First-principles data

compound & space group & system & functional & remark & result & experimental value \\
\hline
triclinic AgFe$_{2}$Mo$_{3}$O$_{12}$ & #2 & - & r2SCAN+U & - & shear modulus 26 GPa; elastic modulus 66 GPa & - \\
tetragonal ordered Ga$_{0.2}$Al$_{0.8}$Sb & #82 & - & TASK & - & computed offset of the lowest direct gap above the band gap from the TASK meta-GGA 0.48 eV & - \\
cubic Y$_{3}$AlN & #221 & (210) surface plane & r²SCAN & - & workfunction 3.2 eV & - \\
La6Ge2AsTe3 & C2/m & - & r2SCAN+rVV10 & - & ρ 6.18 g/cm^3; energy above the convex hull of competing phases 0 meV per atom; E$_{coh}$ per atom 5.32 eV/atom; density of states at the Fermi level 0.23 per eV per atom & - \\
trigonal MgZrF$_{6}$ & #149 & - & HSE06 & - & computed minimum direct band gap 8.84 eV & - \\
BaCu2Sn2 & C2/m & (100) surface & r2SCAN+rVV10 & - & workfunction 1.7 eV & - \\
orthorhombic Zr$_{4}$InGe$_{7}$ & #25 & - & r²SCAN & - & bulk modulus B$_{0}$ 114 GPa & - \\
orthorhombic MoO$_{2}$ & #62 & - & r2SCAN+U & - & bulk modulus B$_{0}$ 179 GPa & - \\
tetragonal ordered Mg$_{0.2}$Cd$_{0.8}$O & #82 & - & r²SCAN & - & computed minimum direct band gap 0.68 eV & - \\
In3Se4 & R-3m & - & r²SCAN & - & formation enthalpy -0.7 eV/atom & - \\
rhombohedral Y$_{3}$Rh$_{4}$Hg & #166 & (11$\bar{2}$3) surface plane & PBEsol & - & surface energy 1.6 J m-2 & - \\
monoclinic Ca$_{2}$Mn(OH)$_{6}$ & #14 & - & r2SCAN+U & - & shear modulus 28 GPa; elastic modulus 72 GPa & - \\
LiNbO3-type FeScO$_{3}$ & - & - & HSE06, on the structure from r2SCAN+U & - & ε$_{∞}$ 4.93 & - \\
trigonal Cs$_{2}$PtF$_{6}$ & #164 & - & the Bethe-Salpeter equation for an X-ray absorption spectrum (on r2SCAN's bands) & - & BSE absorption cross-section at the first F K-edge peak 2.02 Mb & - \\
tetragonal CaHgSi$_{2}$P$_{4}$ & #82 & - & r²SCAN & - & ρ 3.94 g/cm^3; energy above the convex hull of competing phases 87 meV per atom; E$_{coh}$ per atom 3.57 eV/atom & - \\
monoclinic BaMg$_{3}$Hg$_{2}$ & #12 & - & r²SCAN & - & net magnetization 0.0 μB/atom & - \\
orthorhombic AlVMoO$_{7}$ & #62 & element: O & HSE06, with a core hole and no reference & - & mean E$_{B}$(O 1s) from core-hole HSE06 526.94 eV & - \\
monoclinic LiCrGe$_{2}$O$_{6}$ & #15 & - & r2SCAN+U & - & volume per atom 11 A^3/atom & LiCrGe2O6 (P21/c): volume = 10.79 Å³/atom (295 K, diffraction) \\
monoclinic Y$_{2}$RhSi$_{2}$ & #12 & - & r²SCAN & - & bulk modulus B$_{0}$ 110 GPa & - \\
rhombohedral Ni$_{3}$Pd$_{4}$ & #166 & - & r²SCAN & - & largest local moment 1.11 Bohr magnetons; saturation magnetization 0.00 T; absolute spin polarisation at the Fermi level 0.00 %; energy of the lowest non-ferromagnetic order relative to the ferromagnetic state -5 meV per magnetic atom & - \\
tetragonal Ti$_{2}$Mo & #139 & - & r²SCAN & - & formation enthalpy 0.0 eV/atom & - \\
triclinic K$_{2}$SnO$_{2}$ & #2 & - & r2SCAN+rVV10 & - & formation enthalpy -1.6 eV/atom & - \\
tetragonal CuGa$_{2}$AsS$_{2}$ & #119 & - & r²SCAN & - & Debye-averaged speed of sound 3.24 km/s; maximum sound velocity over all directions 5.68 km/s; slowest speed of sound in any crystal direction 2.35 km/s; longitudinal acoustic impedance of the polycrystalline aggregate 25.2 MRayl; minimum lattice thermal conductivity at 300 K (Cahill model) 0.77 W/mK & - \\
tetragonal ordered MgSn$_{0.5}$Si$_{0.5}$N$_{2}$ & #82 & - & Kwant, on bands from HSE06 with spin-orbit coupling & for an indirect gap, without phonons & tunneling current density at 0.3 V reverse bias -4.4 log₁₀ of A/cm² & - \\